{"compound": "EuGa₄", "space_group": "No. 139", "system": "+1.5% (001) biaxial strain", "method": "GGA-PBE", "lattice strain perpendicular to the (001) planes [%]": -1.246}
{"compound": "CuRhAl", "space_group": "No. 156", "method": "RPBE", "density of states N(E) averaged over approximately EF ± 0.2 eV [states/eV per atom]": 0.458, "Fermi-surface average of vF [10⁵ m/s]": 5.578}
{"compound": "β-Si₃N₄", "system": "starting from the P63 structure", "method": "mBJ", "calculated minimum direct band gap [eV]": 5.896, "measured": "Si3N4 (c (cubic), Fd-3m): band gap = 4.8 eV"}
{"compound": "MnB₂", "space_group": "No. 191", "system": "+3% (0001) biaxial strain", "method": "LDA", "density of states N(E) averaged over approximately EF ± 0.4 eV [states/eV per atom]": 0.221, "maximum site-projected spin moment [μ_B]": 2.499, "measured": "unstrained MnB2 (P6/mmm): ordered moment = 2.6 μB (for Mn, by neutron diffraction)"}
{"compound": "Ta₄BC", "space_group": "No. 125", "method": "PET-OMAD-S (machine-learned potential)", "B0 [GPa]": 257}
{"compound": "Cu₂TaNbO₆", "space_group": "No. 146", "system": "using the Na₂TaNbO₆ cell parameters", "method": "PBE+U", "calculated minimum direct band gap [eV]": 1.799}
{"compound": "Ge8SSe7", "space_group": "Pm", "system": "-1.2% biaxial strain in the (001) plane", "method": "rev-vdW-DF2", "unit-cell parameter a [Å]": 4.340, "lattice parameter b [Å]": 7.635, "lattice parameter c [Å]": 11.02, "ρ_calc [g/cm^3]": 5.301, "mean nearest-neighbor separation [Å]": 2.556, "d_min(S–first shell) [Å]": 2.453}
{"compound": "InScN₂", "space_group": "No. 156", "method": "PET-MAD-S 1.6 (machine-learned potential)", "frequency of the lowest Γ-point optical mode (negative values denote imaginary frequencies) [cm⁻¹]": 128.4}